First-principles data

revPBE predicts that a (1 0 0)-oriented orthorhombic Pt<sub>2</sub>GeSi surface (Pmma, orthorhombic) (9.9 Å slab) has a density of states N(E) averaged over approximately E<sub>F</sub> ± 0.2 eV of 0.183 states/eV per atom. PBEsol predicts that a (0 1 0)-oriented orthorhombic TiW<sub>2</sub> surface (Cmmm, orthorhombic) (20.2 Å slab) has a density of states N(E) averaged over approximately E<sub>F</sub> ± 0.2 eV of 1.026 states/eV per atom. Experimentally, NaMnP (P4/nmm) has an ordered moment of 3.63 μB (for Mn, at 15 K, by neutron diffraction). PBEsol gives NaMnP (P4/nmm) a density of states N(E) averaged over approximately E<sub>F</sub> ± 0.2 eV of 0.525 states/eV per atom, a spin polarization P close to the Fermi level of -35.40 % and a highest spin magnetic moment among all atomic sites of 1.302 Bohr magnetons. PBEsol gives a (0 1 0)-oriented orthorhombic La<sub>2</sub>GaAl<sub>2</sub>As surface (Imm2, orthorhombic) (8.7 Å slab) a density of states N(E) averaged over approximately E<sub>F</sub> ± 0.2 eV of 0.597 states/eV per atom. PBEsol gives the (110) surface of Li2GaPTe (P4/mmm) (10.2 Å film) a density of states N(E) averaged over approximately E<sub>F</sub> ± 0.2 eV of 0.248 states/eV per atom. PBEsol predicts that the (010) surface of TiSi (Cmmm) (10.3 Å film) has a density of states N(E) averaged over approximately E<sub>F</sub> ± 0.2 eV of 0.715 states/eV per atom. revPBE+D3(BJ) gives a (0 0 1)-oriented rock-salt cadmium oxide surface (16.3 Å slab) a density of states N(E) averaged over approximately E<sub>F</sub> ± 0.2 eV of 0.038 states/eV per atom. PBE gives the (0001) surface of Pt2Al3 (P-3m1) (5.2 Å film) a density of states N(E) averaged over approximately E<sub>F</sub> ± 0.2 eV of 0.318 states/eV per atom. LDA predicts that trigonal IrPd<sub>3</sub> (P-3m1, trigonal) has a density of states N(E) averaged over approximately E<sub>F</sub> ± 0.2 eV of 1.653 states/eV per atom and an average Fermi velocity of 2.528 10⁵ m/s. LDA gives trigonal Ga<sub>2</sub>PSb (P3m1, trigonal) a density of states N(E) averaged over approximately E<sub>F</sub> ± 0.2 eV of 0.056 states/eV per atom. vdW-DF2 predicts that the (10-11) surface of Ge (P63/mmc) (9.3 Å film) has a density of states N(E) averaged over approximately E<sub>F</sub> ± 0.2 eV of 0.404 states/eV per atom. LDA gives monoclinic FeCoNi (C2/m, monoclinic) (remark: doubtful) a density of states N(E) averaged over approximately E<sub>F</sub> ± 0.2 eV of 1.605 states/eV per atom and a spin polarization P close to the Fermi level of 4.11 %. PBEsol predicts that tetragonal In<sub>2</sub>AgSn (P4/mmm, tetragonal) has a density of states N(E) averaged over approximately E<sub>F</sub> ± 0.2 eV of 0.442 states/eV per atom. PBEsol gives Cd2SeTe (P4/nmm) a density of states N(E) averaged over approximately E<sub>F</sub> ± 0.2 eV of 0.324 states/eV per atom. PBE gives a (0001)-oriented hexagonal Mn<sub>3</sub>Sn surface (P6<sub>3</sub>/mmc, hexagonal) (6.4 Å slab) a density of states N(E) averaged over approximately E<sub>F</sub> ± 0.2 eV of 1.113 states/eV per atom, a spin polarization P close to the Fermi level of -8.89 % and a highest spin magnetic moment among all atomic sites of 2.882 Bohr magnetons. PBEsol gives tetragonal Co<sub>2</sub>NiSi<sub>6</sub> (I4/mmm, tetragonal) a density of states N(E) averaged over approximately E<sub>F</sub> ± 0.2 eV of 0.241 states/eV per atom. r2SCAN+D3(BJ)-ATM predicts that a (1 1 0)-oriented tetragonal HfTaNbC<sub>3</sub> surface (I4mm, tetragonal) (9.0 Å slab) has a density of states N(E) averaged over approximately E<sub>F</sub> ± 0.2 eV of 0.227 states/eV per atom. PBEsol predicts that a (1 0 0)-oriented orthorhombic Ag<sub>2</sub>NiSn surface (Pmn2<sub>1</sub>, orthorhombic) (4.6 Å slab) has a density of states N(E) averaged over approximately E<sub>F</sub> ± 0.2 eV of 0.581 states/eV per atom. r2SCAN gives the (10-10) surface of NiAl (R-3m) (5.5 Å film) a density of states N(E) averaged over approximately E<sub>F</sub> ± 0.2 eV of 0.693 states/eV per atom. LDA gives the (001) surface of Mo (Im-3m) (9.5 Å film) a density of states N(E) averaged over approximately E<sub>F</sub> ± 0.2 eV of 0.974 states/eV per atom. PBE predicts that cubic AgCuNiSn (F-43m, cubic) has a density of states N(E) averaged over approximately E<sub>F</sub> ± 0.2 eV of 0.417 states/eV per atom, an average Fermi velocity of 7.994 10⁵ m/s, a shear modulus (VRH average) of 25.33 GPa, a Hill-averaged Young's modulus of 70.83 GPa, an elastic stiffness constant C<sub>11</sub> of 124.3 GPa and an elastic stiffness constant C<sub>12</sub> of 112.0 GPa. LDA predicts that a (1 1 1) slab of nickel (Ni) (17.8 Å slab) has a density of states N(E) averaged over approximately E<sub>F</sub> ± 0.2 eV of 1.731 states/eV per atom, a spin polarization P close to the Fermi level of -78.14 % and a highest spin magnetic moment among all atomic sites of 0.610 Bohr magnetons. PBE predicts that CoNiGeSi (P21/m) has a density of states N(E) averaged over approximately E<sub>F</sub> ± 0.2 eV of 0.408 states/eV per atom. PBE gives Pt2Mo-type MoNi<sub>2</sub> a density of states N(E) averaged over approximately E<sub>F</sub> ± 0.2 eV of 0.709 states/eV per atom and an average Fermi velocity of 3.877 10⁵ m/s. LDA predicts that a (0 0 1)-oriented tetragonal ZrNi<sub>4</sub>As<sub>2</sub> surface (P4<sub>2</sub>/mnm, tetragonal) (7.4 Å slab) has a density of states N(E) averaged over approximately E<sub>F</sub> ± 0.2 eV of 0.804 states/eV per atom. PBEsol gives a (1 1 0)-oriented body-centered cubic tantalum surface (9.3 Å slab) a density of states N(E) averaged over approximately E<sub>F</sub> ± 0.2 eV of 1.282 states/eV per atom. LDA gives a sheet of LaYTe6 (Amm2) (1 layer) a density of states N(E) averaged over approximately E<sub>F</sub> ± 0.2 eV of 0.260 states/eV per atom. r2SCAN predicts that a (1 1 1) slab of iridium (Ir) (11.2 Å slab) has a density of states N(E) averaged over approximately E<sub>F</sub> ± 0.2 eV of 1.098 states/eV per atom. PBE predicts that a (11-20) slab of hexagonal vanadium nitride (VN) (P6<sub>3</sub>/mmc, hexagonal) (5.5 Å slab) has a density of states N(E) averaged over approximately E<sub>F</sub> ± 0.2 eV of 0.621 states/eV per atom. LDA predicts that a (11-20)-oriented hexagonal SnGe surface (P6<sub>3</sub>/mmc, hexagonal) (8.2 Å slab) has a density of states N(E) averaged over approximately E<sub>F</sub> ± 0.2 eV of 0.588 states/eV per atom. PBEsol gives a (11-20)-oriented rhombohedral SnHfGe<sub>2</sub> surface (R3m, rhombohedral) (4.3 Å slab) (remark: doubtful: the cells may differ in a second way, such as a distortion that only some of them made, so their differences needn't come from the stated change) a density of states N(E) averaged over approximately E<sub>F</sub> ± 0.2 eV of 0.539 states/eV per atom. r2SCAN+rVV10 predicts that the (100) surface of IrO2 (P42/mnm) (11.3 Å film) has a density of states N(E) averaged over approximately E<sub>F</sub> ± 0.2 eV of 0.700 states/eV per atom.